DFT (PBE) predicts that Tl-2201 (Tl2Ba2CuO6) (space group I4/mmm) (+1.5% equibiaxial strain in (100)) has a lattice constant c of 24.16 Å, a density of 7.574 g/cm³, a mean distance to the nearest neighbour of 2.144 Å, a shortest distance from O to its first shell of neighbours of 1.931 Å, a longest distance from O to its first shell of neighbours of 2.073 Å and a strain normal to the (100) plane of -1.073 %. In the lab, unstrained Tl2Ba2CuO6 (I4/mmm) shows a density of 8.06 g/cm³. In the lab, unstrained Tl2Ba2CuO6 (tetragonal, I4/mmm) shows a = 3.87, c = 23.24 Å. DFT (PBEsol) gives hexagonal LaGa2 (space group P6/mmm) a density of 6.620 g/cm³, a mean distance to the nearest neighbour of 2.755 Å, a lattice constant a of 4.295 Å, a lattice constant c of 4.371 Å and a mean distance from the Ga site to its 3 nearest neighbours of 2.480 Å. Measurements on LaGa2 (P6/mmm) find a = 4.32, c = 4.416 Å (AlB2 type). DFT (PBE) gives TaW6 (space group Fmmm) (+2% biaxial strain in the (010) plane, other dimensions held) a density of states within about 0.2 eV of the Fermi level of 0.401 states/eV per atom, an energy relative to the unstrained cell of 24.07 meV/atom and a mean in-plane stress, positive in tension of 11.97 GPa. PET-MAD-S 1.6 (machine-learned potential) predicts that B4 ZnO (+1% [11-20] uniaxial strain) has a volume of 11.8 Å³/atom. In experiments on unstrained ZnO (P63mc), the volume is 11.90 Å³/atom (298 K, diffraction). DFT (PBE) gives hexagonal Ga3V3N8 (space group P-6) (in the unit cell of In3V3N8) a mean distance to the nearest neighbour of 1.860 Å and a mean distance from the Ga site to its 4 nearest neighbours of 2.053 Å. DFT (PBE) gives In2GaAs2Sb (space group Imm2) (+1.5% biaxial strain in the (001) plane) an energy relative to the unstrained cell of 2.784 meV/atom and a mean in-plane stress, positive in tension of 1.004 GPa. RPBE gives tetragonal Al2Rh (space group P4/mmm) ([100]–[001] shear strain: +6.75%) a density of states within about 0.2 eV of the Fermi level of 0.429 states/eV per atom, a mean Fermi velocity of 6.954 10⁵ m/s, an energy relative to the unstrained cell of 13.16 meV/atom and a shear stress of 3.649 GPa. MACE-MPA-0 (machine-learned potential) predicts that orthorhombic InGa2N2Sb (space group Imm2) (biaxially strained by +2% in the (001) plane, cell otherwise fixed) has an energy relative to the unstrained cell of 6.287 meV/atom and a mean in-plane stress, positive in tension of 2.693 GPa. PBE+D3(BJ) predicts that WMo3S8 (space group Imm2) has a longest distance from W to its first shell of neighbours of 2.405 Å. MEAM (force field) gives alpha-Ti (space group P63/mmc) (+0.5% uniaxial strain along [1-100]) a lowest optical phonon at the zone centre (negative if imaginary) of 170.5 cm⁻¹. DFT (PBEsol) gives monoclinic YNbO4 (space group P21) (at 3 GPa) a volume of 11.5 Å³/atom. Measurements on YNbO4 (C2/c) at ambient pressure find a volume of 12.36 Å³/atom (diffraction). DFT (PBE) gives trigonal Nb4CNS2 (space group P-3m1) ([1-100]–[0001] shear strain: +1.2%) a density of states within about 0.2 eV of the Fermi level of 0.548 states/eV per atom, an energy relative to the unstrained cell of 0.587 meV/atom and a shear stress of 1.126 GPa. PBE+D4 gives InGa3AlSb5 (space group Imm2) (+2.4% biaxial strain in the (001) plane, other dimensions held) (remark: doubtful) an energy relative to the unstrained cell of 10.97 meV/atom. DFT (PBEsol) gives trigonal YScInN3 (space group P3m1) a bulk modulus of 185 GPa. PBE+D3(BJ) predicts that trigonal Mo2V2S5Se3 (space group P3m1) (-1.6% [1-100] uniaxial strain) has a density of states within about 0.4 eV of the Fermi level of 0.282 states/eV per atom, a spin polarisation near the Fermi level of -16.18 %, a largest spin moment on one atom of 0.752 μB, an energy relative to the unstrained cell of 2.665 meV/atom and a uniaxial stress, positive in tension of -2.925 GPa. PBE0@PBE gives BiAlO3 (space group I4/mcm) a calculated band gap of 3.28 eV. PET-OMat-S (machine-learned potential) gives LiSrP (space group P-62m) a bulk modulus of 43 GPa. PW91 gives Al2PAs (space group Cm) (at 6 GPa) (remark: doubtful) a mean electron mass of 0.31 m_e. SevenNet-l3i5 (machine-learned potential) predicts that cubic KSnF3 (space group Pm-3m) has a shear modulus (Hill average) of 15.02 GPa, a Young's modulus (Hill average) of 40.27 GPa, an elastic constant C11 of 84.61 GPa, an elastic constant C12 of 20.92 GPa, an elastic constant C44 of 8.59 GPa and a Poisson's ratio (Hill average) of 0.341. PET-OMat-S (machine-learned potential) gives monoclinic PdP2 (space group C2/c) (+0.5% equibiaxial strain in (001)) an energy relative to the unstrained cell of 0.500 meV/atom and a mean in-plane stress, positive in tension of 0.936 GPa. DFT (PBE) predicts that orthorhombic Ni3Cu3Sn2 (space group Pmm2) (at 6 GPa) has a longest distance from Sn to its first shell of neighbours of 2.714 Å and a change in volume of -3.895 %. MACE-MPA-0 (machine-learned potential) predicts that trigonal Mg4As2O9 (space group P-3c1) (ordered P-3c1 structure with 67% unlike-atom pairs) has an energy of formation of -2.13 eV/atom. AM05 gives CdZn5O6 (space group Cm) (+2.4% biaxial strain in the (100) plane) a mean electron mass of 0.12 m_e. DFT (r2SCAN) gives rhombohedral Cd4MnSe5 (space group R3m) (at 4 GPa) a largest spin moment on one atom of 4.384 μB.